Within WC, CoGa2Al6 (P-62m) (remark: doubtful: it includes the strain energy of another functional's geometry) is found to have a formation energy of -0.2 eV/atom.
Within HSE06+D3(BJ), ZrTe2 (R-3m) (remark: doubtful: it includes the strain energy of another functional's geometry) is found to have a formation energy of -1.0 eV/atom. Experimentally, ZrTe2 (P-3m1) has a formation enthalpy of -294.1 kJ/mol (powder, 298.15 K, fluorine combustion calorimetry).
Within N12, NiAuIn3 (P2/m) (remark: doubtful: it includes the strain energy of another functional's geometry) is found to have a formation energy of -0.1 eV/atom.
HfZr2Se3Te2S (Cm) was studied in HSE06+D3(BJ) (remark: doubtful: it includes the strain energy of another functional's geometry), where its formation energy equals -1.4 eV/atom.
CrMn2Cl6 (C2/m) was studied in PET-OMat-S (machine-learned potential) (remark: doubtful: it includes the strain energy of another functional's geometry), where its formation energy equals -1.2 eV/atom.
ordered Ca2Sn0.5Si0.5O4 (Cmmm) was studied in SevenNet-0 (machine-learned potential), where its formation energy equals -2.6 eV/atom.
Within DFT (PBEsol), MgVRh4Ga2 (P4/mmm) is found to have a formation energy of -0.6 eV/atom.
HfZrNbN3 (P3m1) was studied in r2SCAN meta-GGA, where its formation energy equals -1.7 eV/atom.
Within PET-MAD-S 1.6 (machine-learned potential), ordered Ga1.5Al0.5NAs (Pm) is found to have a formation energy of -0.3 eV/atom.
La4BiS7 (P-4m2) was studied in GAM (remark: doubtful: it includes the strain energy of another functional's geometry), where its formation energy equals -1.4 eV/atom.
Within DFT (PBEsol), ordered Hf0.5Zr0.5CoPtZn (P-4m2) is found to have a formation energy of -0.6 eV/atom.
MnTiF6 (Fm-3m) was studied in WC, where its formation energy equals -3.0 eV/atom.
Within MACE-MPA-0 (machine-learned potential), Mg2IrZnO6 (R3) is found to have a formation energy of -1.7 eV/atom.
Within MS1, GaBiS (C2/m) (remark: doubtful: it includes the strain energy of another functional's geometry) is found to have a formation energy of -0.3 eV/atom.
Within MS-B86bl, CsNbCl6 (F-43m) is found to have a formation energy of -1.5 eV/atom.
Within PBEsol+D3(BJ), KLi2LaBr6 (R3) (remark: doubtful: it includes the strain energy of another functional's geometry) is found to have a formation energy of -2.0 eV/atom.
Within PET-MAD-S 1.6 (machine-learned potential), BaCuSeF (P4/nmm) is found to have a formation energy of -2.3 eV/atom.
In3Ga4P6As (Cm) was studied in DFT (PBEsol), where its formation energy equals -0.3 eV/atom.
Mn3Fe2Ni (P3m1) was studied in PET-OMat-S (machine-learned potential), where its formation energy equals 0.0 eV/atom.
K2Ti2O5 (C2/m) was studied in DFT (PBEsol), where its formation energy equals -2.7 eV/atom.
Within mBEEF, Hf2MoAs6 (C222) is found to have a formation energy of -0.4 eV/atom.
SnClI (Pnma) was studied in DFT-LDA (remark: doubtful: it includes the strain energy of another functional's geometry), where its formation energy equals -1.0 eV/atom.
LaTiP2 (R-3m) was studied in DFT-LDA (remark: doubtful: it includes the strain energy of another functional's geometry), where its formation energy equals -1.3 eV/atom.
Within MACE-MPA-0 (machine-learned potential), BaLuP2O8 (P-3m1) is found to have a formation energy of -2.9 eV/atom.